First-principles data

When zirconium titanate (ZrTiO4) [C2/m, #12] is calculated with DFT-PBEsol, the atomic volume is 13 Å^3/atom.
We ran DFT (LDA) on AlSc2N3 [C2/m, #12] and found that its atomic volume is 10 Å^3/atom.
We ran Stillinger-Weber (force field) on HgZnSe2 [P3m1] and found that its atomic volume is 25 Å^3/atom.
In experiments on SnSe2 (P-3m1), the volume is 25.74 Å³/atom (diffraction). When 1T-tin diselenide [P-3m1, #164] is calculated with MACE-MPA-0+D3(BJ) (machine-learned potential), the atomic volume is 26 Å^3/atom.
When MgZn5Al4N8 [C2, #5] is calculated with DFT-r2SCAN, the atomic volume is 13 Å^3/atom.
When K2Pb7 [P-3m1] is calculated with DFT-r2SCAN, the atomic volume is 35 Å^3/atom.
When ScVSi2 [Pmn21, #31] is calculated with PET-OMAD-S (machine-learned potential), the atomic volume is 15 Å^3/atom.
As measured, PbSe (Fm-3m) has a volume of 28.67 Å³/atom (298 K, diffraction). We ran PET-OMAD-S (machine-learned potential) on rock-salt PbSe [Fm-3m] and found that its atomic volume is 28 Å^3/atom.
When Fe2PCl [P4mm, #99] is calculated with rev-vdW-DF2, the atomic volume is 17 Å^3/atom.
We ran DFT-PBE on CoNi2Si6 [I4/mmm, #139] and found that its atomic volume is 13 Å^3/atom.
When SnCSi6 [R3m, #160] is calculated with DFT-PBE, the atomic volume is 19 Å^3/atom.
Measurements on AuCu (P4/mmm) find a volume of 14.39 Å³/atom (diffraction). We ran DFT-r2SCAN on AuCu [P-6m2, #187] and found that its atomic volume is 15 Å^3/atom.
When Pt2NiCuAl4 [Amm2, #38] is calculated with DFT-PBE, the atomic volume is 14 Å^3/atom.
We ran DFT-r2SCAN on La2MgZn [P4/mmm] and found that its atomic volume is 29 Å^3/atom.
When KGdOSe [R3m] is calculated with DFT-PBE, the atomic volume is 23 Å^3/atom.
In experiments on Be (P63/mmc), the volume is 8.11 Å³/atom (diffraction). When beryllium (Be) [P63/mmc, #194] is calculated with DFT-PBE, the atomic volume is 8 Å^3/atom.
When Ga3Al2P2As3 [Imm2, #44] is calculated with DFT-PBE, the atomic volume is 22 Å^3/atom.
We ran DFT-PBE on neodymium monoxide (NdO) [Fm-3m, #225] and found that its atomic volume is 16 Å^3/atom.
We ran PET-OMAD-S (machine-learned potential) on Hg2SSe [Cm, #8] and found that its atomic volume is 27 Å^3/atom.
When La2BiAlO6 [R-3, #148] is calculated with DFT-PBE, the atomic volume is 14 Å^3/atom.
When Cu2O (Pn-3m) is measured, the volume is 12.97 Å³/atom (diffraction). When cuprite (cuprous oxide) is calculated with PBE+U, the atomic volume is 14 Å^3/atom.
Experimentally, Ba2LaNbO6 (C2/m) has a volume of 16.10 Å³/atom (diffraction). We ran DFT-PBE on Ba2LaNbO6 [C2/m, #12] and found that its atomic volume is 17 Å^3/atom.
Experiment gives ZnSe (F-43m) a volume of 22.55 Å³/atom (diffraction). We ran PBE+D3(BJ) on zinc selenide (ZnSe) [P4/nmm, #129] and found that its atomic volume is 22 Å^3/atom.
When Hg2STe [P3m1, #156] is calculated with Stillinger-Weber (force field), the atomic volume is 29 Å^3/atom.